Simulation summary

| crystal | symmetry | functional | result | expt. |
|---|---|---|---|---|
| Sn3Se2S2 | C2/m | HSE | theoretical E_g^dir 0.71 eV; bandgap calculated with spin–orbit coupling (SOC) 0.69 eV; theoretical spin-orbit-corrected direct band-gap energy 0.71 eV | - |
| K3H2Br | P-3m1 | HSE | theoretical E_g^dir 4.86 eV; bandgap calculated with spin–orbit coupling (SOC) 4.79 eV | - |
| LuYS3 | Cmcm | HSE | theoretical E_g^dir 2.02 eV; bandgap calculated with spin–orbit coupling (SOC) 1.57 eV | - |
| CsCrP2OS6 | C2 | HSE | theoretical E_g^dir 1.35 eV | - |
| CaPdIrO6 | P-31c | r²SCAN | theoretical E_g^dir 0.86 eV; bandgap calculated with spin–orbit coupling (SOC) 0.71 eV | - |
| Ca3SiO | Pm-3m | HSE | theoretical E_g^dir 0.46 eV; bandgap calculated with spin–orbit coupling (SOC) 0.44 eV; theoretical spin-orbit-corrected direct band-gap energy 0.44 eV | Ca3SiO (Pnma): band gap 0.87 eV (powder, diffuse reflectance) |
| Tl3Bi2InS6 | C2/m | HSE | theoretical E_g^dir 1.64 eV; bandgap calculated with spin–orbit coupling (SOC) 1.10 eV; theoretical spin-orbit-corrected direct band-gap energy 1.27 eV | - |
| YPuBr5 | P21/m | HSE | theoretical E_g^dir 0.60 eV | - |
| C4H3N3 | Pc | HSE | theoretical E_g^dir 5.54 eV; bandgap calculated with spin–orbit coupling (SOC) 5.41 eV | - |
| Rb3PtH5 | P4/mbm | HSE | theoretical E_g^dir 4.20 eV; bandgap calculated with spin–orbit coupling (SOC) 3.66 eV; theoretical spin-orbit-corrected direct band-gap energy 4.17 eV | - |
| Rb2CoI5 | I4mm | HSE | theoretical E_g^dir 0.18 eV | - |
| LaFeO2(O2) | P-1 | HSE | theoretical E_g^dir 3.65 eV | - |
| Mg6Bi3Sb | Cmc21 | HSE | theoretical E_g^dir 0.81 eV; bandgap calculated with spin–orbit coupling (SOC) 0.33 eV; theoretical spin-orbit-corrected direct band-gap energy 0.33 eV | - |
| C22H24N4O10 | P-1 | HSE | theoretical E_g^dir 3.16 eV; bandgap calculated with spin–orbit coupling (SOC) 3.09 eV | - |
| MgZn2Cl6 | Ibam | HSE | theoretical E_g^dir 6.04 eV; bandgap calculated with spin–orbit coupling (SOC) 6.00 eV | - |
| C5H8N2S | Cmcm | HSE | theoretical E_g^dir 4.13 eV; bandgap calculated with spin–orbit coupling (SOC) 4.13 eV | - |
| BaCu4TiO(PO4)4 | P4/nmm | HSE | theoretical E_g^dir 4.17 eV | - |
| SrAg2MgCl6 | R3 | r2SCAN+rVV10 | theoretical E_g^dir 3.19 eV | - |
| RaSrCrAmO6 | C2/c | HSE | theoretical E_g^dir 2.34 eV | - |
| BaAl2Se2S2 | Cccm | HSE | theoretical E_g^dir 4.33 eV; bandgap calculated with spin–orbit coupling (SOC) 4.29 eV | - |
| RbAgCoCl6 | C2 | HSE | theoretical E_g^dir 1.37 eV | - |
| Li2PbTa2O7 | I4/mmm | HSE | theoretical E_g^dir 4.38 eV; bandgap calculated with spin–orbit coupling (SOC) 3.48 eV; theoretical spin-orbit-corrected direct band-gap energy 4.32 eV | - |
| AuSb2O6 | P21/c | HSE | theoretical E_g^dir 0.40 eV | - |
| K3CuF6 | P21/c | r²SCAN | theoretical E_g^dir 2.33 eV | - |
| C8H12Ag2FeN4O2S2 | P21/c | HSE | theoretical E_g^dir 3.21 eV; bandgap calculated with spin–orbit coupling (SOC) 3.14 eV | - |
| Ag2BiScS4 | P2/m | HSE | theoretical E_g^dir 2.23 eV; bandgap calculated with spin–orbit coupling (SOC) 1.15 eV; theoretical spin-orbit-corrected direct band-gap energy 1.79 eV | - |
| CsCuTiSe3 | P21/m | HSE | theoretical E_g^dir 0.82 eV; bandgap calculated with spin–orbit coupling (SOC) 0.69 eV; theoretical spin-orbit-corrected direct band-gap energy 0.79 eV | - |
| CoInF6 | P-1 | HSE | theoretical E_g^dir 4.01 eV | - |
| C18H32N8O6PtS4 | P-1 | r2SCAN+rVV10 | theoretical E_g^dir 1.51 eV; bandgap calculated with spin–orbit coupling (SOC) 1.44 eV | - |
| SbCl4F | I-4 | HSE | theoretical E_g^dir 2.83 eV; bandgap calculated with spin–orbit coupling (SOC) 2.79 eV; theoretical spin-orbit-corrected direct band-gap energy 2.82 eV | - |
| ZrGe2F8 | C2/m | HSE | theoretical E_g^dir 5.77 eV; bandgap calculated with spin–orbit coupling (SOC) 5.64 eV | - |
| Ba3CoO4 | C2/c | HSE | theoretical E_g^dir 3.49 eV | - |